DFT results

VPt3 (P63/mmc) (spins alternating (0001) planes) was studied in PBEsol+SOC, where its density of states within about 0.2 eV of the Fermi level equals 1.101 states/eV per atom, its largest spin moment on one atom equals 0.612 μB and its largest orbital moment on one atom, in size equals 0.019 μB. In experiments on VPt3 (phase not stated), the ordered moment is 1 μB (for V, 1.7 K, atomically ordered).
Within HSE06+D3, CH4 (I-43m) (remark: doubtful: two programs disagree under rVV10) is found to have a lowest optical phonon at the zone centre (negative if imaginary) of 149.0 cm⁻¹.
Within SevenNet-0 (machine-learned potential), PtCuO2 (platinum copper oxide) (R-3m) is found to have a lowest optical phonon at the zone centre (negative if imaginary) of 100.5 cm⁻¹.
Within DFT-PBEsol, Lu3O4I (P4/mmm) (remark: without LO-TO splitting) is found to have a top optical phonon of 556 cm⁻¹.
Bi2RuFeO6 (Cm) was studied in DFT-PBEsol, where its net moment equals 0.5 μB per atom.
HfCuF6 (hafnium copper fluoride) (P-3) was studied in DFT-r2SCAN, where its largest spin moment on one atom equals 0.948 μB.
NaLi2Rh3Te6 (sodium lithium rhodium telluride) (R-3) was studied in DFT-r2SCAN, where its energy of formation equals -0.7 eV per atom.
Within rev-vdW-DF2, Sn3VS3Se5 (Pm) is found to have a spin polarisation near the Fermi level of 34.31 % and a largest spin moment on one atom of 0.726 μB.
ScZrFeGe2 (scandium zirconium iron germanide) (C2/m) was studied in DFT-PBEsol (remark: without LO-TO splitting), where its top optical phonon equals 340 cm⁻¹.
In4GaAlN6 (indium gallium aluminum nitride) (P3) was studied in GFN1-xTB (tight binding), where its volume equals 16 Å³ per atom.
Within N12, SrCaIrAuIn4 (P1) is found to have a density of states within about 0.4 eV of the Fermi level of 0.474 states/eV per atom.
ZrCoZn5 intermetallic (P4/mmm) was studied in MACE-MPA-0 (machine-learned potential) (remark: without LO-TO splitting), where its top optical phonon equals 237 cm⁻¹.
Within rSCAN, VAg3 (P63/mmc) (remark: doubtful: it includes the strain energy of another functional's geometry) is found to have an energy of formation of 0.2 eV per atom.
ordered CrSeCl0.5I0.5 (Pmm2) (under biaxial strain of +3% in the (001) plane, other dimensions fixed) was studied in PBEsol+DMFT, where its largest lasting moment of a d shell in the paramagnet equals 3.314 μB and its largest instantaneous moment of a d shell equals 3.509 μB.
Ag2ScTlS4 (silver scandium thallium sulfide) (I-4) was studied in PET-OMat-S (machine-learned potential) (remark: without LO-TO splitting), where its top optical phonon equals 322 cm⁻¹.
CsAg2TlSe2 (cesium silver thallium selenide) (P-3m1) was studied in TPSSh, where its calculated smallest direct gap equals 0.825 eV.
Within DFT-HSE06, Ti3Mo4 intermetallic (I4/mmm) (at 2.5 GPa) is found to have a density of states within about 0.2 eV of the Fermi level of 0.738 states/eV per atom.
Within optB88-vdW, cubic perovskite TiBaO3 (at 16 GPa) (remark: doubtful) is found to have a hole mass (harmonic mean over directions) of 1.058 m_e.
Within DFT-PBEsol, Ba3WN3 (barium tungsten nitride) (Cmcm) is found to have an energy of formation of -0.8 eV per atom.
Ta2Ti2BiSb (tantalum titanium bismuth antimonide) (I4mm) was studied in DFT-HSE06 (remark: doubtful: it includes the strain energy of another functional's geometry), where its energy of formation equals -0.1 eV per atom.
Within DFT-r2SCAN, Ru3Co2Rh3 intermetallic (Pmm2) is found to have a volume of 13 Å³ per atom.
In4Na4Po3Te (Cm) was studied in DFT-HSE06, where its calculated band gap equals 0.0 eV.
L10 IrNb ((100) biaxial strain, ε = -2.4%) was studied in DFT-PBEsol, where its volume equals 15 Å³ per atom. Experiment gives unstrained IrNb (P4/mmm) a volume of 15.65 Å³/atom (diffraction).
Sr2ZnPSb (Cmc21) (at 4 GPa) was studied in PBEsol+D3, where its volume equals 25 Å³ per atom.
Within MACE-MPA-0 (machine-learned potential), SrNiIn intermetallic (Pnma) is found to have a volume of 24 Å³ per atom.
ordered RbMo0.5W0.5Cl6 (R-3m) (under biaxial strain of +4.5% in the (0001) plane, other dimensions fixed) was studied in PET-OMat-S (machine-learned potential), where its energy relative to the unstrained cell equals 3.883 meV/atom and its mean in-plane stress, positive in tension equals 0.363 GPa.
HfPd2In intermetallic (P4/mmm) (-0.75% [100] uniaxial strain) was studied in DFT-r2SCAN, where its density of states within about 0.2 eV of the Fermi level equals 0.460 states/eV per atom, its mean Fermi velocity equals 4.436 10⁵ m/s, its energy relative to the unstrained cell equals 0.290 meV/atom and its uniaxial stress, positive in tension equals -0.648 GPa.
Within r²SCAN+D3(BJ), FeBr4 (iron bromide) (I-42m) is found to have a density of states within about 0.2 eV of the Fermi level of 0.831 states/eV per atom, a spin polarisation near the Fermi level of 95.98 %, a shear modulus (Hill average) of 3.00 GPa, a Young's modulus (Hill average) of 8.32 GPa, an elastic constant C11 of 15.02 GPa and an elastic constant C12 of 9.00 GPa.
Within DFT-r2SCAN, K4Au2PBi (Amm2) (uniaxial [100] strain of +2%, laterally clamped) is found to have a mean electron mass of 0.42 electron masses.
Na2UBr6 (sodium uranium bromide) (Fm-3m) was studied in DFT-HSE06, where its largest spin moment on one atom equals 1.951 μB.
Within vdW-DF, Y5ScSb6 (yttrium scandium antimonide) (C2/m) (remark: doubtful: it includes the strain energy of another functional's geometry) is found to have an energy of formation of -1.2 eV per atom.
Within r²SCANh, CdTeMoO6 (P21212) is found to have a calculated smallest direct gap of 4.279 eV. Experimentally, CdTeMoO6 (tetragonal, P-421m) has a band gap of 3.59 eV.